Compound; Symmetry; Case; Theory; Remark; Result; lab value
wurtzite InP; -; under uniaxial strain of +1.5% in the [0001] direction; PET-OMat-S (machine-learned potential); without LO-TO splitting; top zone-centre optical mode 306 cm^-1; unstrained InP (zinc blende (B3), F-43m): highest zone-centre phonon = 306.9 cm⁻¹ (confocal micro-Raman)
ScInGa2Se6; P-3m1; -; PBE; -; lowest zone-center optical phonon frequency (negative if imaginary) 16.02 cm^-1; -